First-principles data

According to LDA, rhombohedral AgCNS in R3m, no. 160 has an atomic volume of 20.4 Å3/atom. In experiments on AgCNS (C2/c), the volume is 18.00 Å³/atom (293 K, diffraction). According to HSEsol, TiMo2 in Fd-3m has an atomic volume of 16.2 Å3/atom. At the r2SCAN level, monoclinic AgF6GaRb in C2, no. 5 shows an atomic volume of 17.7 Å3/atom. According to TPSS, cubic Cl6Cs2GaLi in Fm-3m, no. 225 (at 1 GPa) has an atomic volume of 25.6 Å3/atom. At the PET-OMAD-S (machine-learned potential) level, tetragonal AgPd4SnZn2 in P4/mmm, no. 123 shows an atomic volume of 15.1 Å3/atom. According to LDA, Sc2Te in I4/mmm has an atomic volume of 21.2 Å3/atom. According to LDA, tetragonal AuCuMg4 in I422, no. 97 has an atomic volume of 17.8 Å3/atom. At the MACE-MPA-0 (machine-learned potential) level, orthorhombic CMgScSnTi in Pmmm, no. 47 (uniaxial [010] strain of +1.5%) shows an atomic volume of 17.1 Å3/atom. At the PBEsol level, rock-salt TiN in Fm-3m (-2% biaxial strain in the (111) plane) shows an atomic volume of 9.1 Å3/atom. As measured, unstrained TiN (Fm-3m) has a volume of 9.51 Å³/atom (diffraction). According to r2SCAN+SOC, cubic lithium thioantimonate in P-43m, no. 215 has an atomic volume of 21.7 Å3/atom. At the LDA level, Sc3Sb2Te in Immm shows an atomic volume of 23.8 Å3/atom. According to SOGGA, tetragonal Ga3LaPd in I4mm, no. 107 has an atomic volume of 19.3 Å3/atom. According to PET-OMAD-S (machine-learned potential), trigonal ordered Ga0.25Al0.75Sb0.25As0.75 in P3m1, no. 156 has an atomic volume of 24.3 Å3/atom. According to r2SCAN, zircon-type yttrium orthovanadate (at 3 GPa) has an atomic volume of 13.1 Å3/atom. In experiments on YVO4 (I41/amd) at ambient pressure, the volume is 13.28 Å³/atom (diffraction). At the PBEsol level, monoclinic AlAsGa3N3 in Cm, no. 8 shows an atomic volume of 13.6 Å3/atom. At the LDA level, tetragonal CoNb2 in I4/mcm, no. 140 shows an atomic volume of 14.9 Å3/atom. According to PET-MAD-S 1.6 (machine-learned potential), tetragonal CaP4Pd2 in I4/mmm, no. 139 has an atomic volume of 18.9 Å3/atom. At the rVV10 level, monoclinic BiSSb3Te5 in Pm, no. 6 shows an atomic volume of 33.2 Å3/atom. At the PBEsol level, Ba2SrMn2O8 in R-3m shows an atomic volume of 14.7 Å3/atom. At the HSE06 level, orthorhombic Br3ClIn2Se in Fmm2, no. 42 shows an atomic volume of 35.4 Å3/atom. At the r2SCAN level, RbK2LaCl6 in R3 shows an atomic volume of 36.1 Å3/atom. According to TM, orthorhombic CaF6HgZn in Imm2, no. 44 has an atomic volume of 12.7 Å3/atom. At the optB88-vdW level, ZnCd2STe2 in I-4m2 shows an atomic volume of 30.9 Å3/atom. At the r2SCAN level, trigonal ordered In0.5Al0.5N in P3m1, no. 156 shows an atomic volume of 12.9 Å3/atom. According to HSE06, tetragonal Ca4ClSbTe2 in I4/mmm, no. 139 has an atomic volume of 31.4 Å3/atom. According to HSE06, Sn4BN3 in Pm-3m has an atomic volume of 13.7 Å3/atom. According to MACE-MPA-0 (machine-learned potential), Cd5MgS4Te2 in P3m1 has an atomic volume of 29.1 Å3/atom. At the TPSS level, trigonal CaO6SiTe in P312, no. 149 shows an atomic volume of 12.1 Å3/atom. At the r2SCAN level, Al2PAs in P3m1 (-1.2% biaxial strain in the (0001) plane) shows an atomic volume of 21.2 Å3/atom. According to rigid-ion Morse (force field), monoclinic ordered MgZr1.5Ti0.5O5 in Cm, no. 8 has an atomic volume of 13.3 Å3/atom. At the r2SCAN+SOC level, rhombohedral C3Nb3Zr in R3m, no. 160 shows an atomic volume of 13.0 Å3/atom. According to HSE06, monoclinic S2Sc3Te2 in C2/m, no. 12 has an atomic volume of 23.6 Å3/atom.